Computed values

SrLaAgSe3 [Cmcm]
functional: DFT-PBEsol
lowest optical phonon at the zone centre (negative if imaginary): 37.32 cm⁻¹

Lu2Zr2S7 [Fd-3m, cubic]
functional: SCAN
calculated smallest direct gap: 0.800 eV

Fr2PbCl4 [I4/mmm, tetragonal]
functional: DFT-PBEsol
bulk modulus: 19 GPa

3R-WS2, uniaxial strain ∥ [11-20]: -0.5%
functional: r²SCAN+D3(BJ)
lattice constant a: 3.170 Å
lattice constant c: 18.57 Å
density: 7.667 g/cm³
mean distance to the nearest neighbour: 2.402 Å
shortest distance from W to its first shell of neighbours: 2.402 Å
longest distance from W to its first shell of neighbours: 2.407 Å
lab value: unstrained WS2 (3R, R3m): a = 3.158, c = 18.49 Å, density = 7.73 g/cm³

Cs2AgAs [Cmcm, orthorhombic]
functional: DFT-r2SCAN
hole mass (harmonic mean over directions): 1.246 m_e

MnSi2 [Fm-3m]
functional: DFT-r2SCAN
lowest optical phonon at the zone centre (negative if imaginary): 285.7 cm⁻¹

KLiHgSe2 [I-4m2, tetragonal]
functional: DFT-PBEsol
remark: doubtful
mean electronic relative permittivity: 7.383
long-wavelength refractive index (mean over directions): 2.717

MnGaGe [P4/nmm, tetragonal], +2.25% shear deformation between [110] and [001]
functional: DFT-HSE06
density of states within about 0.2 eV of the Fermi level: 0.221 states/eV per atom
spin polarisation near the Fermi level: 2.37 %
largest spin moment on one atom: 4.022 μB
energy relative to the unstrained cell: 1.221 meV/atom
shear stress: 0.979 GPa
lab value: unstrained MnGaGe (Cu2Sb type, P4/nmm): ordered moment = 1.66 μB (for Mn, M(I) site)

SiGeO4 [P1]
functional: r²SCAN+D3(BJ)-ATM
mean electronic relative permittivity: 2.640
long-wavelength refractive index (mean over directions): 1.625

InGa5P5As [P3m1, trigonal]
functional: PET-OMat-S+D3(BJ) (machine-learned potential)
remark: without LO-TO splitting
top optical phonon: 383 cm-1

KLiO [F-43m]
functional: DFT-HSE06
remark: doubtful
hole mass (harmonic mean over directions): 4.087 m_e

HgAlSbTe [R3m, rhombohedral]
functional: DFT-PBEsol
remark: without LO-TO splitting
top optical phonon: 302 cm-1

wurtz-stannite Ag2CdSiS4, (010)-plane biaxial strain: +2.4%, cell clamped out of plane
functional: DFT-PBEsol
remark: doubtful
mean electronic relative permittivity: 6.803
long-wavelength refractive index (mean over directions): 2.608

Co4Rh [I4/m]
functional: PBEsol+DMFT
calculated band gap: 0.00 eV

BC8 Si, at a pressure of 8 GPa
functional: DFT (LDA)
volume: 16.3 Å³/atom
lab value: Si (Ia-3) at ambient pressure: volume = 18.26 Å³/atom (diffraction)

SnO2 [Ama2, orthorhombic]
functional: DFT-r2SCAN
remark: without LO-TO splitting
top optical phonon: 852 cm-1
lab value: SnO2 (rutile, P42/mnm): highest zone-centre phonon = 782 cm⁻¹ (single crystal, B2g)

Na2CdGeSe4 [I-42m, tetragonal]
functional: DFT-r2SCAN
static permittivity: 15.5

HfNb2Ni6Ga3 [Immm]
functional: DFT-HSE06
energy of formation: -0.46 eV/atom

Nb4RuMo3 [P4/mmm, tetragonal]
functional: PET-MAD-S 1.6 (machine-learned potential)
shear modulus (Hill average): 70.74 GPa
Young's modulus (Hill average): 185.7 GPa
elastic constant C11: 311.1 GPa
elastic constant C12: 98.51 GPa
elastic constant C13: 90.82 GPa
elastic constant C33: 306.3 GPa

YInSe3 [P3m1, trigonal]
functional: rev-vdW-DF2
calculated smallest direct gap: 0.656 eV

BeAg2TiO4 [I-42m, tetragonal]
functional: DFT-PBEsol
remark: without LO-TO splitting
top optical phonon: 718 cm-1

Mn2AlGe [I4mm]
functional: DFT-PBEsol
remark: without LO-TO splitting
top optical phonon: 433 cm-1

Hf2VC2 [R-3m, rhombohedral]
functional: DFT-r2SCAN
resistivity times mean free path, ρλ (along c): 16.62 10⁻¹⁶ Ω m²

Sr2NF [R-3m, rhombohedral]
functional: DFT (LDA)
calculated band gap: 1.65 eV

AuPd [Pmmn, orthorhombic]
functional: DFT (LDA)
density of states within about 0.2 eV of the Fermi level: 0.984 states/eV per atom

TaNbW2 [Fm-3m]
functional: DFT-HSE06
energy of formation: -0.07 eV/atom

IrAl5 [Pmmm, orthorhombic]
functional: DFT-r2SCAN
density of states within about 0.2 eV of the Fermi level: 0.348 states/eV per atom

Ta4Cr [R-3m, rhombohedral]
functional: MACE-MPA-0 (machine-learned potential)
volume: 16.7 Å³/atom

Ba3Si5 [P-62m, hexagonal]
functional: DFT-PBEsol
remark: without LO-TO splitting
top optical phonon: 432 cm-1

LaRu2SiAs [I4mm]
functional: PET-MAD-S 1.6 (machine-learned potential)
volume: 18.2 Å³/atom

Hf2ZrPbSe8 [P3m1]
functional: vdW-DF2
calculated band gap: 0.00 eV

Ni6Ga4AlIn [I4/mmm, tetragonal]
functional: BLYP
remark: doubtful: it includes the strain energy of another functional's geometry
energy of formation: -0.17 eV/atom